Calculated properties

Within r2SCANh, AlB2-type titanium diboride is found to have a volume per atom of 8 Å³/atom. When it is measured, the volume is 8.55 Å³/atom (diffraction).
Within PBE0, L21 FeCo₂Ge is found to have a volume per atom of 12 Å³/atom.